How well do first-principles methods describe MnAuSb (F-43m)?

Lattice constant a: calculated: PBEsol 6.338 Å | lab: 6.379 Å
Volume: calculated: BEEF-vdW 23.08 Å³/atom; SevenNet-l3i5 (machine-learned potential) 22.48 Å³/atom; PBE 22.27 Å³/atom; PBEsol 21.22 Å³/atom; r²SCAN+rVV10 21.68 Å³/atom; r²SCAN 22 Å³/atom; LAK 23.29 Å³/atom | lab: 21.58 Å³/atom (diffraction)